When Cs4CuAg3O4 (Fmm2) is calculated with LDA, the volume is 24.5 Å³/atom.

When SrZrO3 (C2/c) is calculated with SevenNet-0 (machine-learned potential), the volume is 16.1 Å³/atom. When SrZrO3 (Pnma) is measured, the volume is 13.79 Å³/atom (diffraction).

We ran LDA on Ga₃CuLa (I4mm, no. 107) and found that its volume is 18.2 Å³/atom. Experimentally, it has a volume of 19.17 Å³/atom (293 K, diffraction).

When Al₂MoTi₂ (P-1, no. 2) is calculated with r2SCAN, the volume is 15.9 Å³/atom.

We ran PBEsol on PbCa (P4/mmm, no. 123) and found that its volume is 28.7 Å³/atom.

When orthorhombic calcium zirconium trioxide (Pnma, no. 62) is calculated with PBEsol, the volume is 12.8 Å³/atom. When it is measured, the volume is 12.87 Å³/atom (diffraction).

When Ni₃RuSi₂ (Pmc2₁, no. 26) is calculated with PET-OMat-S (machine-learned potential), the volume is 11.7 Å³/atom.

We ran PET-OMat-S+D3(BJ) (machine-learned potential) on Ga2Te5 (Cmc21) and found that its volume is 31.0 Å³/atom.

When Ni₂MgH₃ (Cmce, no. 64) is calculated with PET-OMat-S (machine-learned potential), the volume is 7.8 Å³/atom.

We ran PBEsol+D3(BJ)-ATM on AuV (P2₁/m, no. 11) and found that its volume is 14.7 Å³/atom.

When EuAgSeF (P4/nmm) is calculated with PBEsol, the volume is 18.8 Å³/atom. When it is measured, the volume is 19.89 Å³/atom (293 K, diffraction).

When Ba₃Se₂Po (P-3m1, no. 164) is calculated with r2SCAN, the volume is 39.8 Å³/atom.

We ran LDA on TaNbCoSi2 (Imm2) and found that its volume is 13.6 Å³/atom.

When Mn₆Cr₂Zr₃Hf (R3m, no. 160) is calculated with SevenNet-0 (machine-learned potential), the volume is 14.6 Å³/atom.

We ran PBEsol on GaIr₂CaSi (P4/nmm, no. 129) and found that its volume is 17.0 Å³/atom.

When Ca2MgHg3O6 (C2/m) is calculated with HSE06, the volume is 16.0 Å³/atom.